Simulation summary

monoclinic TiMoSSe₂Te in Pm, superlattice, 1/1 stacking; LDA; volume 21 Å^3/atom
trigonal Cu₂AlInO₄ in P3m1, superlattice, 2/2 stacking; PBE; volume 13 Å^3/atom
orthorhombic BaTiO₃ in Amm2; PET-OMat-S (machine-learned potential); volume 14 Å^3/atom; vs observed: volume = 12.87 Å³/atom (diffraction)
orthorhombic Mg₂Zn₂SSe₂Te in Fmm2, superlattice, 1/1 stacking; MACE-MPA-0 (machine-learned potential); volume 26 Å^3/atom